DFT results

According to OFR2, Ti2SbS (space group R3m) has an energy of formation of -0.97 eV/atom.
At the PBEsol level, rhombohedral AlZn₃ (space group R3̄m, #166) (-3% biaxial strain in the (0001) plane) (remark: doubtful: the k-mesh, or the interpolation on it, may be too coarse) shows an energy relative to the unstrained cell of 3.104 meV/atom and a mean in-plane stress, positive in tension of -0.960 GPa.
According to r²SCAN, hexagonal Zn₄InGaO₇ (space group P6₃/mmc, #194) (+2% uniaxial strain along [1-100]) has a mean transverse strain of -0.693 %.
According to r²SCAN+D3(BJ), trigonal LaZr₃Al₈ (space group P3m1, #156) has an energy of formation of -0.53 eV/atom.
At the PET-OMat-S (machine-learned potential) level, tetragonal AuAgIn (space group P4/nmm, #129) shows a bulk modulus of 69 GPa.
According to SevenNet-0 (machine-learned potential), monoclinic Cu₂Al₂SeS₃ (space group C2, #5) has a transverse speed of sound in a polycrystal of 2.732 km/s and an elastic Debye temperature of 338.9 K.
At the vdW-DF-cx level, KHf2N3 (space group P-3m1) shows a calculated smallest direct gap of 2.356 eV.
According to HSE06, orthorhombic Cs₂Ag₂TiSe₄ (space group C222, #21) has a mean electron mass of 0.76 m_e.
At the r²SCAN level, monoclinic IrRh₅Si₄ (space group C2/m, #12) shows a mean distance from Ir to its 11 nearest neighbours of 2.655 Å and a mean distance from Rh to its 11 nearest neighbours of 2.667 Å.
At the PBEsol level, cubic LuNbAl₄ (space group F4̄3m, #216) shows a lattice constant a of 7.426 Å, a density of 6.096 g/cm³ and a mean distance to the nearest neighbour of 2.772 Å.
According to HSE06, tetragonal SrNiSi (space group P4/nmm, #129) (-0.5% biaxial strain in the (001) plane) has a density of states within about 0.2 eV of the Fermi level of 0.497 states/eV per atom, an energy relative to the unstrained cell of 0.162 meV/atom and a mean in-plane stress, positive in tension of -0.456 GPa.
According to PET-MAD-S 1.6 (machine-learned potential), monoclinic Cu₂CdPbS₂Se₂ (space group C2, #5) (+2.4% shear strain between [010] and [100]) has an energy relative to the unstrained cell of 1.155 meV/atom and a shear stress of 0.636 GPa.
In experiments on unstrained HfO2 (monoclinic, P21/c), the smallest direct gap is 5.61 eV (powder, 300 K, diffuse reflectance). According to r²SCAN, orthorhombic-II hafnium oxide (-1.2% biaxial strain in the (001) plane) has a calculated smallest direct gap of 3.948 eV.
At the HSE06 level, Hf3TaPd2 (space group P4mm) (on the lattice of Hf3ZrPd2) shows a calculated band gap of 0.00 eV.
At the LDA level, rhombohedral CdZn₃S₃Se (space group R3m, #160) shows a hole mass (harmonic mean over directions) of 0.330 m_e, a shear modulus (Hill average) of 28.89 GPa, a Young's modulus (Hill average) of 76.81 GPa, an elastic constant C11 of 114.5 GPa and an elastic constant C12 of 56.30 GPa.
At the PBEsol level, tetragonal B₃As₂Sb (space group I4̄m2, #119) (+4.5% shear strain between [001] and [110]) (remark: without LO-TO splitting) shows a top optical phonon of 693 cm-1.